DFT results

ZnAl2S4 [I-4] | r2SCAN, harmonic | lowest zone-center optical phonon frequency from r2SCAN (imaginary modes shown as negative): 120 cm-1 | highest Γ-point phonon frequency without LO-TO splitting (r2SCAN): 449 cm-1 | lowest wavenumber of the cell-doubling phonons calculated with r2SCAN (negative if imaginary): 73 cm-1 | max. imag. phonon freq. (r2SCAN, listed as negative, 0 if none): 0 cm-1 | upper limit of the r2SCAN phonon spectrum: 503 cm-1 | average phonon frequency ⟨ω⟩ calculated with r2SCAN: 269 cm-1
NaAcO<sub>2</sub> [R-3m], element: Na | r2SCAN, harmonic | lowest zone-center optical phonon frequency from r2SCAN (imaginary modes shown as negative): 80 cm-1 | highest Γ-point phonon frequency without LO-TO splitting (r2SCAN): 400 cm-1 | lowest wavenumber of the cell-doubling phonons calculated with r2SCAN (negative if imaginary): -38 cm-1 | max. imag. phonon freq. (r2SCAN, listed as negative, 0 if none): -38 cm-1 | upper limit of the r2SCAN phonon spectrum: 483 cm-1
H2O [Pca21] | r2SCAN+rVV10, harmonic | lowest zone-center optical phonon frequency from r2SCAN (imaginary modes shown as negative): 123 cm-1 | highest Γ-point phonon frequency without LO-TO splitting (r2SCAN): 3534 cm-1 | lowest wavenumber of the cell-doubling phonons calculated with r2SCAN (negative if imaginary): 85 cm-1 | max. imag. phonon freq. (r2SCAN, listed as negative, 0 if none): 0 cm-1 | upper limit of the r2SCAN phonon spectrum: 3568 cm-1 | average phonon frequency ⟨ω⟩ calculated with r2SCAN: 1276 cm-1 [measured: H2O (I41/amd): highest zone-centre phonon 3477 cm⁻¹ (powder, 100 K, Raman scattering)]
NaSr<sub>3</sub>SbO<sub>6</sub> [R-3c], element: Sb | r2SCAN, harmonic | lowest zone-center optical phonon frequency from r2SCAN (imaginary modes shown as negative): 104 cm-1 | highest Γ-point phonon frequency without LO-TO splitting (r2SCAN): 644 cm-1 | lowest wavenumber of the cell-doubling phonons calculated with r2SCAN (negative if imaginary): 74 cm-1 | max. imag. phonon freq. (r2SCAN, listed as negative, 0 if none): 0 cm-1 | upper limit of the r2SCAN phonon spectrum: 648 cm-1 | average phonon frequency ⟨ω⟩ calculated with r2SCAN: 294 cm-1
GdF<sub>3</sub> [Fm-3m] | harmonic phonons (r2SCAN, with PBEsol's Born charges) | lowest zone-center optical phonon frequency from r2SCAN (imaginary modes shown as negative): 37 cm-1 | highest Γ-point phonon frequency without LO-TO splitting (r2SCAN): 390 cm-1 | lowest wavenumber of the cell-doubling phonons calculated with r2SCAN (negative if imaginary): -147 cm-1 | max. imag. phonon freq. (r2SCAN, listed as negative, 0 if none): -147 cm-1 | upper limit of the r2SCAN phonon spectrum: 481 cm-1
RbKPdP2 [Cmcm], element: Rb | r2SCAN+rVV10, harmonic | lowest zone-center optical phonon frequency from r2SCAN (imaginary modes shown as negative): 61 cm-1 | highest Γ-point phonon frequency without LO-TO splitting (r2SCAN): 505 cm-1 | lowest wavenumber of the cell-doubling phonons calculated with r2SCAN (negative if imaginary): 41 cm-1 | max. imag. phonon freq. (r2SCAN, listed as negative, 0 if none): 0 cm-1 | upper limit of the r2SCAN phonon spectrum: 506 cm-1 | average phonon frequency ⟨ω⟩ calculated with r2SCAN: 160 cm-1
rock-salt SnS [Fm-3m] | r2SCAN+rVV10, harmonic | lowest zone-center optical phonon frequency from r2SCAN (imaginary modes shown as negative): -55 cm-1 | highest Γ-point phonon frequency without LO-TO splitting (r2SCAN): -55 cm-1 | lowest wavenumber of the cell-doubling phonons calculated with r2SCAN (negative if imaginary): -87 cm-1 | max. imag. phonon freq. (r2SCAN, listed as negative, 0 if none): -87 cm-1 | upper limit of the r2SCAN phonon spectrum: 240 cm-1
Heusler Pd<sub>2</sub>ZrIn | r2SCAN, harmonic | lowest zone-center optical phonon frequency from r2SCAN (imaginary modes shown as negative): 72 cm-1 | highest Γ-point phonon frequency without LO-TO splitting (r2SCAN): 167 cm-1 | lowest wavenumber of the cell-doubling phonons calculated with r2SCAN (negative if imaginary): 47 cm-1 | largest imaginary phonon frequency (r2SCAN, given as negative, 0 if none): 0 cm-1 | upper limit of the r2SCAN phonon spectrum: 187 cm-1 | average phonon frequency ⟨ω⟩ calculated with r2SCAN: 113 cm-1
NaAuS [Cmcm], element: Na | r2SCAN+rVV10, harmonic | lowest zone-center optical phonon frequency from r2SCAN (imaginary modes shown as negative): 42 cm-1 | highest Γ-point phonon frequency without LO-TO splitting (r2SCAN): 347 cm-1 | lowest wavenumber of the cell-doubling phonons calculated with r2SCAN (negative if imaginary): 24 cm-1 | max. imag. phonon freq. (r2SCAN, listed as negative, 0 if none): 0 cm-1 | upper limit of the r2SCAN phonon spectrum: 358 cm-1 | average phonon frequency ⟨ω⟩ calculated with r2SCAN: 154 cm-1
HgSn<sub>7</sub> [P6/mmm] | r2SCAN, harmonic | lowest zone-center optical phonon frequency from r2SCAN (imaginary modes shown as negative): 20 cm-1 | highest Γ-point phonon frequency without LO-TO splitting (r2SCAN): 141 cm-1 | lowest wavenumber of the cell-doubling phonons calculated with r2SCAN (negative if imaginary): 13 cm-1 | max. imag. phonon freq. (r2SCAN, listed as negative, 0 if none): 0 cm-1 | upper limit of the r2SCAN phonon spectrum: 141 cm-1 | average phonon frequency ⟨ω⟩ calculated with r2SCAN: 74 cm-1
CsCuCdS<sub>2</sub> [I-4m2], element: Cu | r2SCAN+rVV10, harmonic | lowest zone-center optical phonon frequency from r2SCAN (imaginary modes shown as negative): 30 cm-1 | highest Γ-point phonon frequency without LO-TO splitting (r2SCAN): 272 cm-1 | lowest wavenumber of the cell-doubling phonons calculated with r2SCAN (negative if imaginary): -35 cm-1 | max. imag. phonon freq. (r2SCAN, listed as negative, 0 if none): -35 cm-1 | upper limit of the r2SCAN phonon spectrum: 306 cm-1
Ni<sub>6</sub>Si<sub>2</sub>B [P-62m] | r2SCAN, harmonic | lowest zone-center optical phonon frequency from r2SCAN (imaginary modes shown as negative): 160 cm-1 | highest Γ-point phonon frequency without LO-TO splitting (r2SCAN): 581 cm-1 | lowest wavenumber of the cell-doubling phonons calculated with r2SCAN (negative if imaginary): -23 cm-1 | max. imag. phonon freq. (r2SCAN, listed as negative, 0 if none): -23 cm-1 | upper limit of the r2SCAN phonon spectrum: 650 cm-1
LaCdSn<sub>2</sub> [P4/mmm], element: Cd | r2SCAN, harmonic | lowest zone-center optical phonon frequency from r2SCAN (imaginary modes shown as negative): 57 cm-1 | highest Γ-point phonon frequency without LO-TO splitting (r2SCAN): 153 cm-1 | lowest wavenumber of the cell-doubling phonons calculated with r2SCAN (negative if imaginary): -21 cm-1 | max. imag. phonon freq. (r2SCAN, listed as negative, 0 if none): -21 cm-1 | upper limit of the r2SCAN phonon spectrum: 158 cm-1
TaIrGe [F-43m], element: Ge | r2SCAN, harmonic | lowest zone-center optical phonon frequency from r2SCAN (imaginary modes shown as negative): 180 cm-1 | highest Γ-point phonon frequency without LO-TO splitting (r2SCAN): 208 cm-1 | lowest wavenumber of the cell-doubling phonons calculated with r2SCAN (negative if imaginary): 93 cm-1 | max. imag. phonon freq. (r2SCAN, listed as negative, 0 if none): 0 cm-1 | upper limit of the r2SCAN phonon spectrum: 247 cm-1 | average phonon frequency ⟨ω⟩ calculated with r2SCAN: 169 cm-1
VSi<sub>2</sub> [I4/mmm] | r2SCAN, harmonic | lowest zone-center optical phonon frequency from r2SCAN (imaginary modes shown as negative): 305 cm-1 | highest Γ-point phonon frequency without LO-TO splitting (r2SCAN): 411 cm-1 | lowest wavenumber of the cell-doubling phonons calculated with r2SCAN (negative if imaginary): 199 cm-1 | max. imag. phonon freq. (r2SCAN, listed as negative, 0 if none): 0 cm-1 | upper limit of the r2SCAN phonon spectrum: 415 cm-1 | average phonon frequency ⟨ω⟩ calculated with r2SCAN: 299 cm-1
Ta<sub>9</sub>O<sub>21</sub>(PO<sub>4</sub>) [I-4] | r2SCAN, harmonic | lowest zone-center optical phonon frequency from r2SCAN (imaginary modes shown as negative): 16 cm-1 | highest Γ-point phonon frequency without LO-TO splitting (r2SCAN): 1094 cm-1 | lowest wavenumber of the cell-doubling phonons calculated with r2SCAN (negative if imaginary): 14 cm-1 | max. imag. phonon freq. (r2SCAN, listed as negative, 0 if none): 0 cm-1 | upper limit of the r2SCAN phonon spectrum: 1121 cm-1 | average phonon frequency ⟨ω⟩ calculated with r2SCAN: 395 cm-1